When the (0 1 0) surface plane of intermetallic Ba₅ZnIn₂ (space group Pbam) (21.2 Å thick) is calculated with r2SCAN+SOC, the density of states within about 0.2 eV of the Fermi level is 0.743 states/eV per atom.
When a Sb-on-Bi substitution in Sr₄PBiO (space group I4mm) (site fraction 1/5) is calculated with WC (remark: doubtful: it includes the strain energy of another functional's geometry), the substitution energy is -0.31 eV.
We ran DFT (r2SCAN) on a Ni-on-Au substitution (site 2 of 2) in intermetallic Au₃Cu (space group Pmmn) (site fraction 1/24) and found that its lattice constant a is 4.648 Å, its lattice constant b is 5.574 Å, its lattice constant c is 4.928 Å, its mean distance from the doped site to its 12 nearest neighbours is 2.760 Å and its change in volume per atom is -1.331 %.
When Hf₁₀In₃Sb₃ (hafnium indium antimonide) (space group P6̄2m) is calculated with DFT (PBEsol), the density of states within about 0.4 eV of the Fermi level is 0.636 states/eV per atom.
When AlGaO3 (space group P61) is calculated with DFT (r2SCAN), the volume is 12.8 Å³/atom.
We ran DFT (PBEsol) on a neutral missing Nb atom in Nb₂Ni₃Si (niobium nickel silicide) (space group R3̄m) (simulation box of 24 atoms) and found that its density of states within about 0.4 eV of the Fermi level is 1.024 states/eV per atom.
When Cs₂KNiF₆ (cesium potassium nickel fluoride) (space group Fm3̄m) is calculated with DFT (r2SCAN) (remark: doubtful: the run may have ended in a false, metastable or unconverged electronic or spin state), the lattice constant a is 8.964 Å, the density is 4.404 g/cm³, the mean distance to the nearest neighbour is 2.234 Å and the shortest distance between two atoms is 1.914 Å. As measured, it has a = 8.93 Å (powder).
When Se substituting for As in K2CaMgAs2 (space group P-4m2) (1 in 8) is calculated with hybrid DFT (HSE06) (remark: doubtful: it includes the strain energy of another functional's geometry), the substitution energy is -0.20 eV.
When intermetallic Mo₄Rh₈Co₃Ni (space group Cm) is calculated with hybrid DFT (HSE06), the magnetic moment is 0.40 μB/atom.
We ran HLE17 on the (112̄0) surface plane of SrAlSiH (space group P3m1) (4.2 Å thick) and found that its ionization potential is 4.45 eV.
We ran HISS on V3Al (space group Pm-3n) and found that its calculated band gap is 0.00 eV. Experimentally, it has a band gap of 0 eV (A15, a metal, no gap).
When a neutral missing S atom (next to 3 Cd and 1 Zn) in ordered Cd₀.₅Hg₀.₂₅Zn₀.₂₅S (space group P1) (simulation box of 32 atoms) is calculated with HSE12s, the calculated widest gap near the Fermi level is 2.135 eV and the calculated gap between filled and empty levels is 2.135 eV.
When a Pd-on-Ag substitution (next to 5 Ag and 7 Au) in intermetallic Au₇Ag₅ (space group C2/m) (site fraction 1/15) is calculated with DFT (r2SCAN), the density of states within about 0.4 eV of the Fermi level is 0.254 states/eV per atom.
When MgRu₂Ge₂ (magnesium ruthenium germanide) (space group I4/mmm) is calculated with DFT (r2SCAN), the density of states within about 0.4 eV of the Fermi level is 0.340 states/eV per atom.
When Na₂Cu₂ZrS₄ (sodium copper zirconium sulfide) (space group C2/m) is calculated with DFT (PBEsol), the formation energy is -1.10 eV/atom.
When an In-on-Sn substitution (site 1 of 2) in intermetallic Pd₁₂AgSn₃ (space group P4/mmm) (site fraction 1/6) is calculated with hybrid DFT (HSE06), the density of states within about 0.4 eV of the Fermi level is 0.468 states/eV per atom.
When a neutral missing S atom in AgC₂N₂H₄S (space group P1̄) (simulation box of 60 atoms) is calculated with hybrid DFT (HSE06), the calculated widest gap near the Fermi level is 4.471 eV and the calculated gap between filled and empty levels is 4.471 eV.
We ran hybrid DFT (HSE06) on neutral antisite Hf on the Ti sublattice (site 2 of 2) in ordered Hf₀.₂₅Ti₀.₇₅MoC₂ (space group P2/m) (simulation box of 32 atoms) and found that its density of states within about 0.4 eV of the Fermi level is 0.247 states/eV per atom.
When La₂MnAu₃Ge₄ (lanthanum manganese gold germanide) (space group P4̄m2) is calculated with DFT (r2SCAN), the lattice constant a is 4.411 Å and the lattice constant c is 10.71 Å.
We ran hybrid DFT (HSE06) on Ra4Mg4Sb3PH4 (space group P3m1) and found that its formation energy is -0.79 eV/atom.
We ran r2SCAN+rVV10 on the (001) surface of Bi2SSe2 (space group Pnma) (11.5 Å film) and found that its surface energy is 0.40 J/m2.
We ran TASK on the (0001) surface of 9R Li (space group R-3m) (7.4 Å film) and found that its calculated band gap is 0.00 eV. Experiment gives bulk Li (R-3m) a band gap of 0 eV (a metal, no gap).
We ran N12-SX on the (110) surface of MgCuP (space group F-43m) (10.2 Å film) and found that its electron affinity is 2.83 eV.
We ran DFT (PBEsol) on intermetallic La₈AgCu₂ (space group C2/m) and found that its density of states within about 0.4 eV of the Fermi level is 1.109 states/eV per atom, its shear modulus (Hill average) is 14.76 GPa, its Young's modulus (Hill average) is 39.11 GPa, its Poisson's ratio (Hill average) is 0.325, its longitudinal speed of sound in a polycrystal is 2.828 km/s and its transverse speed of sound in a polycrystal is 1.440 km/s.